Task: estimate the r2SCAN result for a neutral As vacancy (site 1 of 3) in Al6PAs5 in P-4m2 (48-atom cell).
Answer: mean outward relaxation of the nearest neighbours around the defect -0.196 angstrom and maximum change in position of a host atom 0.229 angstrom

Q: What does EV93 give for the (1 0 0) surface plane of MgScZr in I4mm (8.0 Å film)?
A: The D(E) averaged from about 0.2 eV below to about 0.2 eV above E<sub>F</sub> is 1.047 states/eV per atom.

Task: estimate the HSE06+SOC result for SnI<sub>2</sub>O<sub>6</sub>F<sub>2</sub> in P2<sub>1</sub>.
Answer: theoretical largest gap near E<sub>F</sub> 4.903 eV and theoretical occupied-unoccupied gap 4.903 eV
In the lab, it shows a band gap of 4.08 eV.

Task: estimate the MVS result for the (10-10) surface plane of InGa<sub>3</sub>Al<sub>2</sub>N<sub>6</sub> in P31m (14.5 Å film).
Answer: theoretical smallest direct gap 2.703 eV

Q: What does MS-PBEl give for the (1 1 0) surface plane of HfPdZn<sub>2</sub> in F-43m (8.9 Å film)?
A: The D(E) averaged from about 0.2 eV below to about 0.2 eV above E<sub>F</sub> is 0.639 states/eV per atom.

Q: What does r2SCAN+rVV10 give for the neutral point defect V<sub>Se</sub> (site 1 of 5) in HfPd<sub>4</sub>Te<sub>5</sub>Se<sub>5</sub> in P3m1 (45-atom cell)?
A: The D(E) averaged from about 0.4 eV below to about 0.4 eV above E<sub>F</sub> is 0.414 states/eV per atom.

Task: estimate the PBEsol+DMFT result for Fe substituting for Co in LaCoAs2 in C2/m (1 in 8).
Answer: largest paramagnetic-state d-shell local moment at long times 1.425 Bohr magnetons and largest instantaneous d-electron local moment 2.193 Bohr magnetons

Task: estimate the r2SCAN result for Fe<sub>2</sub>Mn in P-3m1.
Answer: theoretical band-gap energy 0.0 eV

Q: What does HSE06 give for the point defect S<sub>Se</sub> (site 2 of 3) in a sheet of Hf<sub>2</sub>PtSe<sub>3</sub>Te<sub>3</sub> (1 in 9)?
A: The ionization potential is 5.3 eV.

Task: estimate the r2SCAN result for Mo<sub>2</sub>Ru<sub>3</sub>Ni in Cm.
Answer: V/N 14 Å³/atom

Task: estimate the BEEF-vdW result for CaPd<sub>2</sub>Zn<sub>2</sub> in I4/mmm.
Answer: D(E) averaged from about 0.2 eV below to about 0.2 eV above E<sub>F</sub> 0.345 states/eV per atom

Task: estimate the HISS result for the (1 0 1) surface plane of V<sub>5</sub>Cr<sub>4</sub>Ni in P4/mmm (5.7 Å film) (remark: doubtful: it includes the strain energy of another functional's geometry).
Answer: surface energy per unit area 3.2 J/m²

Q: What does rev-vdW-DF2 give for the point defect P<sub>C</sub> in TiNb<sub>2</sub>C<sub>2</sub> in C2/c (1 in 12)?
A: The D(E) averaged from about 0.4 eV below to about 0.4 eV above E<sub>F</sub> is 0.539 states/eV per atom.

Task: estimate the HSE06 result for the (1 1 0) surface plane of Hf<sub>2</sub>RuRh in P4/mmm (9.1 Å film).
Answer: E<sub>vac</sub> − E<sub>F</sub> 4.3 eV

Task: estimate the PBEsol result for the neutral point defect V<sub>Sc</sub> (8-fold site) in Sc<sub>4</sub>Pd<sub>2</sub>AgIn in R-3m (32-atom cell).
Answer: D(E) averaged from about 0.4 eV below to about 0.4 eV above E<sub>F</sub> 0.792 states/eV per atom

Q: What does HSE06 give for Sn substituting for Mo (site 2 of 3) in W3Mo3Cr2N8 in P3m1 (11.1% Sn) (remark: doubtful: the cell isn't fully relaxed)?
A: The D(E) averaged from about 0.4 eV below to about 0.4 eV above E<sub>F</sub> is 0.235 states/eV per atom, the degree of spin polarisation around E<sub>F</sub> is -17.73 %, the cell spin magnetic moment is 12.72 Bohr magnetons and the highest spin moment of any atom is 2.624 Bohr magnetons.

Task: estimate the r2SCAN result for CdP2 in Pna21.
Answer: lattice constant a 9.936 angstrom, b-axis lattice constant 5.434 angstrom and length of lattice vector c 5.197 angstrom
Experimentally, it has a = 9.9, b = 5.408, c = 5.171 Å (diffraction, on the paper's own axes).

Q: What does PBEsol give for Mg4ZnSSe4 in P1?
A: The V/N is 25 Å³/atom.

Task: estimate the vdW-DF-cx result for V3FePt12 in P4/mmm (remark: doubtful: it includes the strain energy of another functional's geometry).
Answer: enthalpy of formation -0.4 eV/atom

Task: estimate the r2SCAN+rVV10 result for BaBi2O6 in P-31m.
Answer: enthalpy of formation -1.6 eV/atom

Q: What does HISS give for the (10-10) surface of CrGe in P6/mmm (18.6 Å film) (remark: doubtful)?
A: The E<sub>vac</sub> − E<sub>F</sub> is 4.3 eV.

Task: estimate the PET-OMat-S (machine-learned potential) result for the neutral point defect V<sub>Sb</sub> (site 6 of 6) in InAl<sub>5</sub>Sb<sub>6</sub> in Pm (48-atom cell, from the pure elements).
Answer: formation energy 3.4 eV

Q: What does PBEsol give for the (11-20) surface plane of Sc<sub>2</sub>Au<sub>4</sub>ZnGa in R-3m (6.9 Å film)?
A: The theoretical band-gap energy is 0.0 eV.

Q: What does PBEsol give for CsCdN3O6 in R3?
A: The theoretical largest gap near E<sub>F</sub> is 2.312 eV and the theoretical occupied-unoccupied gap is 2.312 eV.